DFT results

We ran MACE-MPA-0 (machine-learned potential) on AuBiO2 in P21/m and found that its volume is 18.2 Å3/atom.
We ran HSE06 on monoclinic SrMgAg2Al2 in C2/m, #12 and found that its volume is 22.8 Å3/atom.
We ran MACE-MPA-0 (machine-learned potential) on cubic RbNa2P in Fm-3m, #225 and found that its volume is 24.9 Å3/atom.
We ran PET-OMat-S (machine-learned potential) on orthorhombic HfTi2N2 in Immm, #71 (under an applied pressure of 10 GPa) and found that its volume is 11.9 Å3/atom.
When orthorhombic LaAuZn2In in F222, #22 is calculated with SevenNet-0 (machine-learned potential), the volume is 21.6 Å3/atom.
We ran HSE12+SOC on ScGe2SbS5 in Cm and found that its volume is 23.8 Å3/atom.
We ran PET-OMat-S (machine-learned potential) on cubic MoZn7 in Fm-3m, #225 and found that its volume is 15.0 Å3/atom.
We ran PET-OMat-S (machine-learned potential) on CoRhF6 in R-3 and found that its volume is 13.0 Å3/atom.
We ran HSE06 on monoclinic YScO4 in Cm, #8 and found that its volume is 11.7 Å3/atom.
When orthorhombic YRhC2 in Amm2, #38 is calculated with LDA, the volume is 12.7 Å3/atom.
We ran TM on cubic ZrPt7 in Fm-3m, #225 and found that its volume is 15.6 Å3/atom.
We ran PET-MAD-S 1.6 (machine-learned potential) on LiGaS2 in I-42d and found that its volume is 20.0 Å3/atom. In the lab, LiGaS2 (Pna21) shows a volume of 20.01 Å³/atom (diffraction).